DFT results

Compound & Space group & System & Functional & Computed VBM–CBM gap [eV] & expt. \\
\hline
La$_{3}$TaO$_{7}$ & Cmmm & under biaxial strain of -1% in the (001) plane & HSE06@PBE & 5.26 & unstrained La3TaO7 (orthorhombic weberite, Cmcm): band gap = 4.6 eV \\
AlBNAs & R3m & pressure: 2 GPa & r2SCAN & 0.00 & - \\
lead chloride & - & sheet & r2SCAN & 3.46 & - \\
PbIn2ZrO6 & R32 & - & HSE06@PBE & 3.32 & - \\
zirconium trisulfide & P2$_{1}$/m & - & GW (G0W0@PBE) & 2.00 & band gap = 2.0 eV (roughly, at an unstated temperature) \\
aluminum nitride & - & under biaxial strain of -1.5% in the (0001) plane & GW (G0W0@PBE) & 5.84 & unstrained AlN (P63mc): band gap = 6.28 eV \\
Ga$_{3}$AlAs$_{4}$ & Amm2 & - & GW (G0W0@PBE) & 1.41 & Ga0.75Al0.25As (alloy, F-43m): band gap = 1.81 eV (film, 300 K, direct, reflectivity) \\
PbSrZr$_{2}$O$_{6}$ & P4/mmm & - & r2SCAN & 3.55 & - \\
WMoSi$_{4}$ & Cmme & under biaxial strain of -1% in the (010) plane & optB88-vdW & 0.00 & - \\
CdZnSSe & R3m & - & HSE06@PBE & 2.13 & Cd0.5Zn0.5S0.5Se0.5 (wurtzite, P63mc): band gap = 2.43 eV (film, 300 K, optical transmission) \\
WMo$_{3}$Se$_{2}$Te$_{6}$ & P3m1 & uniaxially strained by +1.5% along [0001], zero transverse strain & HSE06@PBE & 0.78 & - \\
beta-bismuth monoiodide & - & - & LDA & 0.47 & band gap = 0.14 eV (ARPES on cleaved) \\